We ran r2SCAN meta-GGA on CuZn2InSe4 in #82 and found that its maximum eigenvalue of the hole effective-mass tensor is 0.91 m0, its splitting between the top two valence bands at the VBM is 0.02 eV, its minimum interband spacing to the next-higher band over near-edge electron states is 1.77 eV, its minimum splitting between the top two valence bands near the VBM is 0.00 eV and its averaged effective mass of the heavier carrier type (electron or hole) is 0.89 m0. We ran r2SCAN+D4 on SbOCl (antimony(III) oxychloride) in #62 and found that its atomic volume is 22.2 Å3/atom. As measured, SbOCl (P21/c) has a volume of 22.66 Å³/atom (diffraction). We ran r2SCAN meta-GGA on MgTi5N6 in #12 and found that its total magnetic moment per atom is 0.00 μB/atom. We ran r2SCAN meta-GGA on SrZn2Ge2O7 in #63 and found that its total magnetic moment per atom is 0.00 μB/atom. We ran HSE06 hybrid DFT on Sn3(PO4)2 in P21/c and found that its calculated smallest direct gap is 3.39 eV and its calculated Eg (with SOC) is 3.34 eV. When Pd2AgAuH2 in #65 is calculated with r2SCAN meta-GGA, the total magnetic moment per atom is 0.00 μB/atom. When La2Al2I in P63/mmc is calculated with r2SCAN meta-GGA, the 300 K resistivity of 8-nm-wide square nanowires calculated with the r²SCAN functional is 40.3 micro-ohm cm. When β-LiPb in #221 is calculated with isotropic Eliashberg theory in PBEsol, the Tc (isotropic Migdal–Eliashberg) is 2.5 K. When LaAuCd in P-62m is calculated with r2SCAN+rVV10, the total magnetic moment per atom is 0.00 μB/atom. When hexagonal tungsten carbide in #187 is calculated with phonons alone in PBEsol, at 300 K, the 300 K mean free path of conduction electrons is 25.4 nm. When ordered Cs0.4Li0.6Br in #12 is calculated with r2SCAN+rVV10, the calculated band gap is 5.12 eV. We ran rev-vdW-DF2 on Na3PbF6 in #146 (remark: the magnetic order is undecided) and found that its total magnetic moment per atom is 0.08 μB/atom. When CuFeS2 (copper iron sulfide) in #115 is calculated with r2SCAN+rVV10, the atomic volume is 17.7 Å3/atom. In the lab, CuFeS2 (P-4m2) shows a volume of 18.03 Å³/atom (diffraction). We ran r2SCAN meta-GGA on ScRh6P4 in #187 and found that its total magnetic moment per atom is 0.00 μB/atom. We ran r2SCAN meta-GGA on L10 PdZn and found that its ρ is 10.25 g/cm^3, its energy relative to the most stable decomposition products is -69 meV per atom, its cohesive energy of the solid is 3.38 eV/atom and its D(EF) is 0.20 per eV per atom. When BaMg2Bi2 in P-3m1 is calculated with r2SCAN+rVV10, averaged at 300 K, the mean hole effective mass mh* is 0.40 m0.